Benchmark for KDy2Cl7 (P21/c)

Volume
- calculated, r2SCAN+rVV10: 26.61 Å³/atom
- measured: 27.66 Å³/atom (diffraction)